First-principles data

Ag2CuPS4 in I-4 was studied in derived from r2SCAN and from the RPA on formation and cohesion (on r2SCAN's orbitals), where its excess of the RPA's formation energy over the functional's equals 0.015 eV per atom.
Rb3NaRu2O8 in P-3m1 was studied in r²SCAN, where its density equals 4.03 g/cm³, its energy above competing phases equals 2 meV/atom and its cohesive energy equals 4.22 eV/atom.
a (001)-oriented K3AlO3 surface in C2/m was studied in r²SCAN, where its surface energy equals 0.57 J/m2.
Within r²SCAN, V5Al2C3 in R-3m is found to have a bulk modulus of 200 GPa.
Y4AuAl12 in Im-3m was studied in r²SCAN, where its formation energy equals -0.50 eV/atom.
V12Al3C8 in P6_3/mcm was studied in r²SCAN, where its formation energy equals -0.64 eV/atom.
Within r²SCAN, the (112) surface of Fe8Pt in I4/mmm is found to have a work function of 4.47 eV.
Fe7Co2 in P-3m1 was studied in r²SCAN, where its density equals 8.22 g/cm³, its energy above competing phases equals 11 meV/atom, its cohesive energy equals 4.78 eV/atom and its states at Fermi level equals 0.33 per eV per atom.
Within r2SCAN+rVV10, a (001)-oriented Mg2CdZn2Te5 surface in I-4m2 is found to have a surface energy of 0.47 J/m2.
BaB2Se4 in Cccm was studied in HSE, where its calculated least direct gap equals 2.67 eV and its calculated band gap with spin-orbit coupling equals 2.39 eV.
Within r²SCAN, wurtzite-derived Zn3MoN4 is found to have a volume of 12.1 Å³/atom. As measured, it has a volume of 12.33 Å³/atom (295 K, diffraction).
AgSb2Te4 in R-3m was studied in r2SCAN+rVV10, where its density equals 6.84 g/cm³, its energy above competing phases equals -1 meV/atom, its cohesive energy equals 2.80 eV/atom and its states at Fermi level equals 0.41 per eV per atom.
The (221) surface of gamma′-Ni3Al in Pm-3m was studied in r²SCAN, where its work function equals 4.54 eV.
Within r²SCAN, a (11-21)-oriented AlGeP surface in P3m1 (remark: may be polar) is found to have a surface energy of 1.16 J/m2.
Within r2SCAN+rVV10, K2CuP in Cmcm is found to have a shear modulus of 13 GPa and a Young's modulus of 34 GPa.
Sr3Ni7N4 in Immm (j: 0.0, double counting: fixed, bands: pbesol, kelvin: 600) was studied in PBEsol+DMFT at 600 K with J = 0 eV and a fixed double counting, where its magnetic ions' share of the states at the poorer edge of the gap by DMFT, taken as 0 if there is no gap or a wide band sets it equals 0.00 %.
GdUSe4 in Imm2 was studied in a test of r2SCAN's magnetic order (no splitting calculated) (remark: not an altermagnet), where its mean altermagnetic splitting in HSE06 equals 0.000 eV.
Within r²SCAN, Pb2TeSe in R-3m is found to have a bulk modulus of 46 GPa.
Within derived from AFQMC on cohesion (with the RPA's size correction), Rb2Mg2S3 in C2/m is found to have a correlation contribution to the cohesive energy of 1.09 eV per atom.
TiCrMn in Amm2 was studied in r²SCAN, where its bulk modulus equals 104 GPa.
a (150)-oriented C49 titanium disilicide surface was studied in r²SCAN, where its surface energy equals 1.75 J/m2.
a (103)-oriented Fe4CoGa surface in P4/mmm was studied in r²SCAN, where its surface energy equals 2.13 J/m2.
Within r2SCAN+U, CuMnVO4 in Cmcm is found to have a density of 4.76 g/cm³ and an energy above competing phases of 9 meV/atom.
a (310)-oriented spinel LiTi2O4 surface was studied in r²SCAN, where its work function equals 3.34 eV.